Computed values

La16WMo7O48 (Cm) by hybrid DFT (HSE06) → calculated E_gap 4.98 eV
BaEuHfZrO6 (F-43m) by hybrid DFT (HSE06) → calculated E_gap 2.75 eV
orthorhombic Ru6Sc5W (Cmmm) by DFT (r2SCAN) → calculated E_gap 0.00 eV
tetragonal In2Se2Te (I41md) by hybrid DFT (HSE06) → calculated E_gap 2.20 eV
MgO by r²SCAN0 → calculated E_gap 8.11 eV [experiment: band gap 7.8 eV (direct)]
orthorhombic Cu3PS2Se2 (Pmn21) by DD-r²SCANH with spin-orbit coupling → calculated E_gap 1.42 eV
tetragonal Ag2GeMgTe4 (I-42m) by hybrid DFT (HSE06) → calculated E_gap 0.77 eV
tetragonal BaF4Pd (I4/mcm) by hybrid DFT (HSE06) → calculated E_gap 3.78 eV
monoclinic Ba2S8Zr3 (C2/m) by hybrid DFT (HSE06) → calculated E_gap 1.77 eV
cubic ordered Ga0.875Al0.125P (F-43m) by an optimally tuned hybrid with spin-orbit coupling → calculated E_gap 2.39 eV
tetragonal BaCu2S2 (I4/mmm) by DD-r²SCANH with spin-orbit coupling → calculated E_gap 1.46 eV [experiment: BaCu2S2 (phase not stated): band gap 2.3 eV]
triclinic NbO48Sr24W7 (P-1) by r²SCANh → calculated E_gap 0.76 eV
double perovskite LaMgNaO6Te by DD-RSH-CAM with spin-orbit coupling → calculated E_gap 6.49 eV
Sc15Ta16O60(AsO4) (C2) by hybrid DFT (HSE06) → calculated E_gap 4.29 eV
monoclinic AuCa2Si2 (C2/m) by DFT (r2SCAN) → calculated E_gap 0.00 eV
cubic Gd3InO6 (Ia-3) by hybrid DFT (HSE06) → calculated E_gap 3.67 eV
V2SiO7 (Pa-3), start: r²SCAN by GW (G₀W₀@r²SCAN) → calculated E_gap 4.60 eV
monoclinic Ga6Se7 (P21/m) by r²SCAN+rVV10 → calculated E_gap 0.50 eV
orthorhombic Ba2P2S5 (Pca21) by r²SCAN+rVV10 → calculated E_gap 1.73 eV
orthorhombic CdMg2Se2Te (Cmc21) by DD-r²SCANH with spin-orbit coupling → calculated E_gap 3.33 eV
monoclinic LaMoO4 (C2/c) by DFT (r2SCAN) → calculated E_gap 0.16 eV
rhombohedral BaSe2Tl2 (R-3m) by hybrid DFT (HSE06) → calculated E_gap 2.04 eV
Ag2InGaTe4 (I-4) by hybrid DFT (HSE06) → calculated E_gap 1.10 eV [experiment: AgGa0.5In0.5Te2 (alloy, I-42d): band gap 1.16 eV (film, 295 K, optical absorption edge)]
triclinic La17LuO36Sc6 (P1) by hybrid DFT (HSE06) → calculated E_gap 5.61 eV
Pb16Ti15RuO48 (I4/mmm) by r²SCANh → calculated E_gap 1.43 eV
tetragonal ordered Hg0.5Zn0.5Te (P-4m2) by DD-RSH-CAM with spin-orbit coupling → calculated E_gap 0.97 eV
ScAlN2 (Pna21) by hybrid DFT (HSE06) → calculated E_gap 4.31 eV
tetragonal Cu2GaInTe4 (I-4) by TASK → calculated E_gap 0.99 eV [experiment: Cu2GaInTe4 (alloy, I-42d): band gap 1.27 eV (film, optical absorption)]
tetragonal Nb2S (P4/nmm) by DFT (r2SCAN) → calculated E_gap 0.00 eV
orthorhombic AlLuO3 (Pnma) by hybrid DFT (HSE06) → calculated E_gap 7.83 eV
rhombohedral Hf3Li4S8 (R-3m) by hybrid DFT (HSE06) → calculated E_gap 1.52 eV
Cd16RuSi15N32 (P1) by DFT (r2SCAN) → calculated E_gap 0.47 eV